Compound	Symmetry	System	Theory	Result	measured
HfRuAl2	F-43m	-	rSCAN	computed direct band gap 0.252 eV	-
SnCd₂Rb₂Te₄	C2/m	-	PBEsol	computed direct band gap 1.178 eV	-
4H-carborundum	P6₃mc	at 5 GPa	GFN1-xTB (tight binding)	computed direct band gap 3.126 eV	SiC (3C, F-43m) at ambient pressure: smallest direct gap = 6.0 eV (298 K)
Zn₂Hg₂CdO₅	R3m	-	HISS+SOC	computed direct band gap 1.142 eV; directionally averaged hole effective mass (harmonic mean) 0.677 m₀	-
MgHgZn2Te4	R3m	-	r2SCAN0+SOC	computed direct band gap 1.845 eV	-
rock-salt BaO	Fm-3m	+1% biaxial strain in the (001) plane, other dimensions held	HSE06	computed direct band gap 3.275 eV	unstrained BaO (NaCl type, Fm-3m): smallest direct gap = 3.98 eV (single crystal, 2 K, direct gap at X point)
orthorhombic diantimony triselenide	-	-3% biaxial strain in the (010) plane, other dimensions held	evGW0@r2SCAN	computed direct band gap 1.325 eV	unstrained Sb2Se3 (orthorhombic, Pnma): smallest direct gap = 1.17 eV (298 K)
TlCsGeCl₅Br	Imm2	-	HSE06	computed direct band gap 2.934 eV	-
ScCsSe₂	R3̄m	on the lattice of CsScS2	GW (G0W0 from r2SCAN)	computed direct band gap 3.414 eV	-
Cd4SeTe3	Pmm2	-	HSE06	computed direct band gap 1.349 eV	-
SnPb₂MgS₄	P2/m	-	HISS	computed direct band gap 0.254 eV	-
TiSiC₂	P4̄m2	-	TPSSh	computed direct band gap 1.229 eV	-
orthorhombic perovskite barium metatitanate	-	+2.25% shear strain between [100] and [001]	B3PW91	computed direct band gap 4.593 eV	unstrained BaTiO3 (tetragonal, P4mm): smallest direct gap = 3.13 eV (single crystal, 298 K, from k^2 extrapolation, optical absorption edge)
MgCdZn2S4	P-42m	-	PBEsol	computed direct band gap 1.976 eV	-
Sb₂Se₂Te	R3m	-	HSE06+D3(BJ)	computed direct band gap 0.447 eV	-
SrH₂PbO₂BrCl	Cm	+2% uniaxial strain along [100]	r2SCANh	computed direct band gap 4.407 eV	-
Ag₄OBrI	I4mm	on the lattice of Na4OBrI	HISS	computed direct band gap 2.974 eV	-
GeH₂ (germanium dihydride)	P4₃2₁2	-	HISS	computed direct band gap 2.330 eV	-
cubic trihafnium tetranitride	-	+3% uniaxial strain along [110]	HSE06	computed direct band gap 1.928 eV; E_strained − E_unstrained 7.527 meV per atom; tension-positive uniaxial stress 6.443 GPa	unstrained Hf3N4 (I-43d): band gap = 2.05 eV (soft X-ray absorption and emission spectroscopy)
TeSe₂	C2/m	+1% uniaxial strain along [001]	optB88-vdW	computed direct band gap 0.354 eV	-
ZnMg₄O₅	I4/mmm	at 6 GPa	DD-r2SCANH	computed direct band gap 7.420 eV	-
H5NBr2	Imm2	at 4 GPa	DD-r2SCANH	computed direct band gap 7.680 eV	-
Ga₆InAs₅Sb₂	Imm2	at 3 GPa	HSEsol	computed direct band gap 0.722 eV	-
SnSi₃	Pmn2₁	-	HSE06	computed direct band gap 0.774 eV	-
Nowotny–Juza lithium zinc arsenide	-	+2% uniaxial strain along [110]	HSE06	computed direct band gap 1.493 eV	unstrained LiZnAs (F-43m): band gap = 1.5 eV (direct)
Li₃BN₂ (lithium boronitride)	P4₂/mnm	at 10 GPa	PBEsol	computed direct band gap 3.972 eV	-
CdZn2Te3	C2221	-	PBEsol	computed direct band gap 0.979 eV	-
C₄O₆	P2₁/c	at 2 GPa	rVV10	computed direct band gap 3.433 eV	-
NbK₃O₄	Imm2	-	LDA	computed direct band gap 2.832 eV	-
AlCdSbS	R3m	-	r²SCAN	computed direct band gap 0.646 eV	-
GaO (gallium(II) oxide)	Immm	-	DD-PBE0	computed direct band gap 3.419 eV	-
ZnHg₃SnTe₅	R3m	-	PBE0	computed direct band gap 1.319 eV	-